DFT results

| formula | space group | system | theory | remark | result | experiment |
|---|---|---|---|---|---|---|
| MgAg$_6$ | I4/mmm, tetragonal | -1% uniaxial strain along [100] | EAM (force field) | - | volume 18 Å³ per atom | - |
| Ba$_3$ZrTi$_2$O$_9$ | P4/mmm, tetragonal | - | PBE0 | - | computed band gap 3.9 eV | - |
| BaCaTi$_2$O$_6$ | Imm2, orthorhombic | - | rigid-ion Morse (force field) | doubtful; without LO-TO splitting | highest zone-center phonon 847 cm⁻¹ | - |
| B2 TaRu | Pm$\bar{3}$m, cubic | - | r2SCAN | doubtful: the cell is unstable against strain in DFT | elastic constant C11 104.3 GPa; elastic constant C12 354.1 GPa; elastic constant C44 86.99 GPa | - |
| K$_2$LiMnF$_6$ | Fm$\bar{3}$m, cubic | - | PET-OMat-S (machine-learned potential) | - | volume 13 Å³ per atom | - |
| GaAl$_2$N$_2$As | P3m1, trigonal | - | PBE | - | volume 15 Å³ per atom | - |
| hcp Ag | P63/mmc | - | PBE | - | density of states within about 0.2 eV of the Fermi level 0.293 states/eV per atom; mean Fermi velocity 13.16 10⁵ m/s; shear modulus (Hill average) 27.84 GPa; Young's modulus (Hill average) 75.81 GPa; energy relative to the fcc structure 1.66 meV/atom; Poisson's ratio (Hill average) 0.361 | Ag (Fm-3m): Young's modulus = 75.8 GPa (298 K); Ag (fcc, Fm-3m): shear modulus = 30 GPa; Ag (phase not stated): Poisson's ratio = 0.37 (drawn, annealed) |
| GaAlN$_2$ | P3m1, trigonal | - | PBE | - | hole mass (harmonic mean over directions) 0.707 m_e | - |
| SrGa2Se4 | Cccm | - | GLLB-SC | doubtful | hole mass (harmonic mean over directions) 0.749 m_e | - |
| Sr$_2$MnO$_3$Cl | P4/nmm, tetragonal | no spin | LDA | - | density of states within about 0.4 eV of the Fermi level 0.673 states/eV per atom | - |
| rock-salt GaAs | Fm$\bar{3}$m, cubic | - | PBEsol | - | bulk modulus 85 GPa | GaAs (F-43m): bulk modulus = 75.4 GPa (single crystal, 298 K, from single-crystal elastic constants) |
| CoNi$_3$Si$_8$ | R$\bar{3}$m, rhombohedral | - | PBE | - | formation energy -0.4 eV per atom | - |
| GaAl$_2$P$_2$As | Imm2, orthorhombic | - | r2SCAN | - | lowest optical phonon at the zone centre (negative if imaginary) 111.0 cm⁻¹ | - |
| CoPd$_5$Cl$_2$ | - | ultrathin sheet | HSE06 | doubtful: this k-mesh is coarse for a metal | work function 5.9 eV | - |
| wurtzite CdSe | P6$_3$mc, hexagonal | -3% uniaxial strain along [0001] | PBE | - | computed smallest direct gap 0.674 eV | unstrained CdSe (hexagonal, P63mc): band gap = 1.74 eV |
| Pd$_3$Cu$_3$Sn$_2$ | Pmm2, orthorhombic | - | SevenNet-l3i5 (machine-learned potential) | - | shear modulus (Hill average) 23.72 GPa; Young's modulus (Hill average) 66.96 GPa; Poisson's ratio (Hill average) 0.411; longitudinal speed of sound in a polycrystal 3.984 km/s; transverse speed of sound in a polycrystal 1.546 km/s; elastic Debye temperature 208.7 K | - |
| Co2Pd2GeSi3 | Pm | - | SevenNet-l3i5 (machine-learned potential) | without LO-TO splitting | highest zone-center phonon 373 cm⁻¹ | - |
| Hf$_3$ZrN$_2$ | Imma, orthorhombic | - | PBE | - | formation energy -1.2 eV per atom | - |
| GaScNAs | P3m1, trigonal | - | PBE | - | bulk modulus 87 GPa | - |
| GeSi$_3$O$_8$ | C2/m, monoclinic | at 6 GPa | PBEsol | - | electron effective mass 0.47 electron masses | - |
| MgSnTa$_2$O$_8$ | Amm2, orthorhombic | -0.5% biaxial strain in the (010) plane | r2SCAN0 | - | computed smallest direct gap 4.817 eV | - |
| WMoTe$_4$ | - | ultrathin sheet, +2% biaxial strain in its plane | HSE06@PBE | - | ionization energy 4.9 eV | - |
| In3AlP3As | Aem2 | - | HSE06@PBE | - | computed band gap 1.6 eV | - |
| NbMo3N4 | P-3m1 | - | PBEsol | doubtful: it includes the strain energy of another functional's geometry | energy relative to the P-6m2 order with 12% unlike pairs -1.527 meV/atom | - |
| L12 AuCu3 | Pm-3m | - | CHGNet 0.3.0 (machine-learned potential) | - | volume 13 Å³ per atom | volume = 13.08 Å³/atom (diffraction) |
| InGa$_3$Se$_3$S | P3m1, trigonal | -2.4% biaxial strain in the (0001) plane | PBE+D3(BJ) | doubtful | electron effective mass 0.14 electron masses | - |
| GeSi$_7$C$_8$ | Pm, monoclinic | - | PBEsol | - | longitudinal speed of sound in a polycrystal 11.28 km/s; transverse speed of sound in a polycrystal 7.082 km/s; elastic Debye temperature 1060 K | - |
| NaLiCu$_2$Se$_2$ | P4mm, tetragonal | +3% uniaxial strain along [001] | r2SCAN | - | computed smallest direct gap 0.848 eV | - |
| CdHfO$_3$ | R3c, rhombohedral | - | PBE | - | volume 13 Å³ per atom | - |
| CdO | - | sheet | PBE+D3(BJ) | doubtful | work function 4.6 eV | - |
| MnSi | Pm-3m | - | r2SCAN | - | density of states within about 0.2 eV of the Fermi level 0.898 states/eV per atom; mean Fermi velocity 4.192 10⁵ m/s | - |
| ZnIn$_2$S$_4$ | I$\bar{4}$, tetragonal | on the lattice of ZnGa2S4 | HSE06@PBE | - | computed smallest direct gap 2.688 eV | unstrained ZnIn2S4 (hexagonal, P63mc): band gap = 2.5 eV (powder, 300 K, UV-Vis diffuse reflectance) |